Computed values

We ran r²SCAN+rVV10 on tavorite LiCrPO4F (remark: the magnetic order is undecided) and found that its net moment is 0.38 μB/atom.

In the lab, LaO (Fm-3m) shows an electron–phonon coupling constant of 0.68 (polycrystal, by McMillan's formula, McMillan equation). We ran linear response in r²SCAN on rock-salt lanthanum monoxide (Fm-3m) and found that its electron-phonon coupling λ in r2SCAN is 1.12.

When trigonal titanium tantalum carbide (Ti2TaC3) (P-3m1) is calculated with r²SCAN, for the best-conducting or the mean polarisation (remark: above a zero of ε1 at 1.41 eV that is too damped to count), the energy of the lowest plasmon for the best-conducting or the mean polarisation is 23.26 eV.

When hexagonal molybdenum monoarsenide (P-6m2) is calculated with r2SCAN, the shear modulus is 118 GPa and the Young's modulus is 295 GPa.

In experiments on CdSiAs2 (I-42d), the band gap is 1.55 eV (chalcopyrite, at Γ) and the density is 5.117 g/cm³ (chalcopyrite, X-ray). When chalcopyrite CdSiAs2 (I-42d) is calculated with HSE06+D3, the calculated least direct gap is 1.69 eV, the density is 5.24 g/cm³ and the energy above competing phases is -45 meV/atom.

We ran HSE06+D3 on wurtzite-stannite copper zinc silicon selenide and found that its energy of formation is -0.51 eV/atom.

When Hf4ZnC2N (R-3m) is calculated with r²SCAN, Reuss's bound at 300 K, the Reuss bulk modulus at 300 K by r2SCAN is 166.4 GPa.

When monoclinic BeAg2GeO4 (Pc) (temperature: 300, bands: hse06, carriers: holes, doping: 19) is calculated with r²SCAN's bands fitted to HSE06's (with spin-orbit coupling), the band gap of the bands used, in HSE06 with spin-orbit coupling is 2.27 eV.

When gamma-gallium(II) selenide (R3m) is calculated with MPB, on r²SCAN with the gap of HSE06, the least pitch of two waveguides at 1550 nm is 1407 nm.

We ran r²SCAN+rVV10 on tetragonal magnesium cadmium zinc telluride (MgCdZn2Te4) (I-42m) and found that its density is 5.22 g/cm³, its energy above competing phases is 17 meV/atom and its cohesive energy is 2.70 eV/atom.

We ran r2SCAN on hexagonal calcium vanadium oxide (Ca5V3O13) (P63/m) and found that its largest atomic moment is 0.88 μB, its magnetisation is 0.00 T and its lead of parallel spins over the best other order is -11 meV per magnetic atom.

We ran r2SCAN on cubic VCo intermetallic (Pm-3m) and found that its energy of formation is -0.15 eV/atom.

When triclinic strontium rhodium fluoride (SrRhF6) (P-1) is calculated with HSE06, the calculated least direct gap is 2.31 eV.

We ran r²SCAN+U with independent particles and r²SCAN+U's gap on orthorhombic Co3O5B (Pbam) (gap: own, wavelength: 432, thickness: 500) and found that its spread of the onset of absorption between polarisations is 0.15 eV, its absorption coefficient at 432 nm is 26.09 per μm, its limiting solar efficiency of a film 500 nm thick is 17.3 % and its electronic permittivity by independent particles is 5.38.

When the (110) surface of Fe5B2 (C2/c) is calculated with r2SCAN, the surface energy is 2.67 J/m2.

We ran r2SCAN on a (20-1)-oriented surface of monoclinic lanthanum dititanate (C2/m) and found that its surface energy is 0.71 J/m2.